r2SCAN-L run on cubic Lu-Ni-Au compound LuNi4Au [F-43m] finished: volume per atom = 13.6 Å³/atom
r²SCAN run on Cs2SiS3 [C2/m], -0.75% uniaxial strain along [010] finished: εs = 7.1
rev-vdW-DF2 run on tetragonal barium indium oxide (BaIn2O4) [I4_1/amd] finished: electron effective mass m* = 0.30 m0
GGA-PBEsol run on tetragonal Cu2ScAlO2Te2 [P4mm] finished: lowest Γ-point phonon frequency excluding acoustic modes (imaginary reported as negative) = 23.03 cm-1
LDA run on rock-salt SrO [Fm-3m], -1.6% biaxial strain in the (001) plane finished: volume per atom = 15.9 Å³/atom [observed: unstrained SrO (Fm-3m): volume 17.01 Å³/atom (diffraction)]
optPBE-vdW run on tetragonal barium strontium nickel silicide (BaSr3Ni4Si4) [I4mm], under biaxial strain of +1.5% in the (100) plane finished: volume per atom = 24.9 Å³/atom
HSE06 run on tetragonal calcium zinc gallium silicide (CaZn2GaSi) [I4mm] finished: calculated VBM–CBM gap = 0.00 eV
HSE06 run on tetragonal Sc-Rh-Zn compound Sc3RhZn2 [P4/mmm], in the unit cell of Y3RhZn2 finished: lowest Γ-point phonon frequency excluding acoustic modes (imaginary reported as negative) = 63.17 cm-1
GGA-PBEsol run on cubic Li-Nb-Os-Sn compound LiNbOsSn [F-43m] finished: volume per atom = 15.6 Å³/atom
HSE06 run on orthorhombic lanthanum molybdenum nitride (LaMoN3) [Pmc2_1] finished: calculated VBM–CBM gap = 1.53 eV
HSE06 run on cubic Li-Rh-In compound LiRh2In [Fm-3m] finished: lowest Γ-point phonon frequency excluding acoustic modes (imaginary reported as negative) = 165.4 cm-1
GGA-PBEsol run on tetragonal Pd-Au-Sn compound PdAuSn [I4mm], in the unit cell of AgAuSn finished: mean distance to the closest neighbouring atom = 2.825 Å, average distance from the Pd site to its 10 nearest neighbors = 2.938 Å
r2SCAN+SOC run on hexagonal Au-Ag-In compound Au3Ag2In [P-6m2] finished: ΔEf = 0.02 eV per atom
PET-MAD-S 1.6 (machine-learned potential) run on trigonal rubidium cadmium thallium chloride (RbCdTlCl6) [P312], in the unit cell of CsCdTlCl6 (remark: without LO-TO splitting) finished: maximum zone-center phonon frequency (no LO-TO splitting) = 228 cm-1
GAM run on Y6InSnC2 [Fm-3m] finished: lowest Γ-point phonon frequency excluding acoustic modes (imaginary reported as negative) = 75.07 cm-1
GFN1-xTB (tight binding) run on hexagonal SiGe [P6_3/mmc] finished: DOS within ~0.2 eV of EF = 0.500 states/eV per atom, average Fermi velocity = 6.370 10⁵ m/s, total energy per atom referenced to the zinc-blende (B3) structure = 367.2 meV/atom
r²SCAN run on Al2SnSe [I-42d], +3% biaxial strain in the (110) plane finished: calculated smallest direct gap = 1.073 eV
GGA-PBEsol run on rhombohedral Sr-Cu-Zn compound Sr2CuZn [R3m] finished: DOS within ~0.2 eV of EF = 0.653 states/eV per atom, average Fermi velocity = 5.053 10⁵ m/s
optB88-vdW run on rhombohedral AcKSeTe [R3m] finished: ΔEf = -1.73 eV per atom
PET-MAD-S 1.6 (machine-learned potential) run on tetragonal Ag-Sn compound AgSn2 [I4/mcm] finished: ΔEf = 0.11 eV per atom
r2SCAN-L run on cubic Nb-Pt-In compound NbPtIn [F-43m] finished: electron effective mass m* = 0.13 m0
r2SCAN+D3(BJ) run on tetragonal Hf-Au-Cu compound Hf2Au3Cu [P4mm] finished: calculated VBM–CBM gap = 0.00 eV
r2SCAN-L run on LaHgHfAs3 [P21/m] finished: DOS within ~0.4 eV of EF = 0.238 states/eV per atom
r²SCAN run on monoclinic WTa2CN2 [Pm] finished: DOS within ~0.2 eV of EF = 0.128 states/eV per atom, Drude ħω_p (rms average over x, y and z) = 3.282 eV, directionally averaged resistivity–mean free path product = 31.95 10⁻¹⁶ Ω m²
LDA run on orthorhombic iridium cobalt nickel germanide (Ir2Co5NiGe4) [Fmm2] (remark: doubtful: it includes the strain energy of another functional's geometry) finished: ΔEf = -0.13 eV per atom
HSE06 run on rhombohedral BaTiO3 [R3m], +0.8% biaxial strain in the (0001) plane finished: calculated smallest direct gap = 4.417 eV [observed: unstrained BaTiO3 (tetragonal, P4mm): smallest direct gap 3.13 eV (single crystal, 298 K, from k^2 extrapolation, optical absorption edge)]
PBEsol+D3(BJ) run on AgNCO [Cmcm] (remark: doubtful: it relaxed to a cell whose proportions differ from the given one's by over 8%) finished: volume per atom = 13.8 Å³/atom
r²SCAN run on trigonal Pb4SiGe3 [P3m1], under biaxial strain of -0.75% in the (10-10) plane finished: lattice constant c = 14.54 Å, theoretical density = 7.190 g/cm^3, mean distance to the closest neighbouring atom = 2.644 Å, shortest center-to-vertex distance in the Ge coordination polyhedron = 2.416 Å, maximum distance from Ge to its first-shell neighbors = 2.752 Å, perpendicular strain ε⊥ along the (10-10) normal = 0.498 %
PBEsol+SOC run on hexagonal hafnium silver zinc nitride (Hf4AgZnN2) [P-6m2] finished: DOS within ~0.2 eV of EF = 0.491 states/eV per atom
GGA-PBEsol run on monoclinic Zn2SrCs2SeS3 [Cm] finished: εs = 10.1
SevenNet-0 (machine-learned potential) run on Ti4In3 [P6/mmm] finished: volume per atom = 19.5 Å³/atom
GGA-PBEsol run on rhombohedral yttrium bismuth oxide (Y6BiO12) [R-3], -0.8% strain applied along the [0001] axis finished: lowest Γ-point phonon frequency excluding acoustic modes (imaginary reported as negative) = 125.2 cm-1